Calculations on the (010) surface of Cd5SeTe4 [R3m] (9.3 Å film) with GGA-PBEsol yield an ionization potential of 5.38 eV.
With r²SCAN, we obtain for a (11-20) slab of GaN4ScY2 [R3m] (6.6 Å thin film) an ionization potential of 3.42 eV.
Calculations on a sheet of ZrTiPt2Se4Te4 with r²SCAN (remark: doubtful) yield an ionization potential of 4.98 eV.
Calculations on a (010) slab of S2SeZn3 [Imm2] (11.6 Å thin film) with HSE06@PBE yield an ionization potential of 6.50 eV.
Calculations on the (100) surface of Zn2CdS3 [Cmc21] (5.9 Å film) with GGA-PBEsol yield an ionization potential of 6.46 eV.
Calculations on a (110) slab of AgS3Ta [Cmcm] (13.0 Å thin film) with WC yield an ionization potential of 5.38 eV.
With LDA, we obtain for a (100) slab of Ga2S2Se [Imm2] (5.6 Å thin film) an ionization potential of 5.90 eV.
Calculations on a (110) slab of HfO4Sn [I4_1md] (9.7 Å thin film) with revPBE yield an ionization potential of 7.53 eV.
Calculations on a (11-20) slab of CuInO2 [P3m1] (3.5 Å thin film) with GGA-PBE yield an ionization potential of 5.03 eV.
With HSE06@PBE, we obtain for a sheet of 1T-HfSe2 [P-3m1] (4 layers) an ionization potential of 5.97 eV.
Calculations on a (100) slab of orthorhombic GeN2Zn (13.8 Å thin film) with GGA-PBE yield an ionization potential of 5.45 eV.
Calculations on the (100) surface of theta-Al2O3 [C2/m] (17.4 Å film) with r²SCAN yield an ionization potential of 7.12 eV.
Calculations on a (0001) slab of CrN3Sr3 [P6_3/m] (10.5 Å thin film) with GGA-PBE (remark: doubtful) yield an ionization potential of 2.52 eV.
With LDA, we obtain for a (11-20) slab of Ge2SiSn [P3m1] (hydrogen-terminated film, 8.2 Å thick) an ionization potential of 4.54 eV.
With WC, we obtain for a (11-20) slab of Al2As2In3P3 [R3m] (6.2 Å thin film) an ionization potential of 5.21 eV.
With r²SCAN, we obtain for a (001) slab of rock-salt AsLa (6.1 Å thin film) an ionization potential of 3.76 eV.
With vdW-DF-cx, we obtain for a (11-20) slab of As3Ga2In [P3m1] (6.3 Å thin film) an ionization potential of 5.00 eV.
With PBE+D3(BJ), we obtain for a 2D slab of MoSSe [P-3m1] (number of layers: 2) an ionization potential of 5.77 eV.
With HSE06@PBE, we obtain for a (11-20) slab of GeMgN2 [P3m1] (9.7 Å thin film) an ionization potential of 5.77 eV.
Calculations on a (100) slab of As5GaIn4 [Imm2] (4.3 Å thin film) with GGA-PBE yield an ionization potential of 5.13 eV.
Calculations on a (110) slab of zinc-blende CdTe [F-43m] (11.5 Å thin film) with GGA-PBEsol yield an ionization potential of 5.24 eV. Experimentally, it has an ionisation energy of 5.78 eV ((110) face).
Calculations on a 2D slab of GeO [P4/nmm] (number of layers: 5) with rev-vdW-DF2 yield an ionization potential of 5.05 eV.
With GGA-PBEsol, we obtain for the (11-20) surface of Pb2SSe [R-3m] (8.5 Å film) an ionization potential of 4.67 eV.
Calculations on the (001) surface of GeSiN2O [P21] (4.8 Å film) with HSE06@PBE yield an ionization potential of 7.42 eV.
Calculations on a (010) slab of AlGaN2 [Cm] (4.7 Å thin film) with GGA-PBEsol yield an ionization potential of 5.53 eV.
With LDA, we obtain for the (11-20) surface of K2PdC2 [P-3m1] (10.4 Å film) an ionization potential of 2.76 eV.
With PBE+D3, we obtain for a 2D slab of CdCl2 [P-4m2] (1-layer) an ionization potential of 7.93 eV.
With GGA-PBE, we obtain for a (110) slab of zinc-blende CSn (hydrogen-terminated film, 5.4 Å thick) an ionization potential of 4.72 eV.
With HSE06@PBE, we obtain for a (110) slab of 3C-GaP (7.8 Å thin film) an ionization potential of 5.82 eV. Experimentally, it has an ionisation energy of 6.01 eV ((110) face).
With GGA-PBEsol, we obtain for a (101) slab of HfO10Zr4 [I4/m] (8.5 Å thin film) an ionization potential of 6.37 eV.
Calculations on a (11-20) slab of AlGaP2 [R3m] (7.8 Å thin film) with GGA-PBE yield an ionization potential of 5.58 eV.
With PW91, we obtain for a (010) slab of O5Ta2 [Cmmm] (6.5 Å thin film) an ionization potential of 5.37 eV.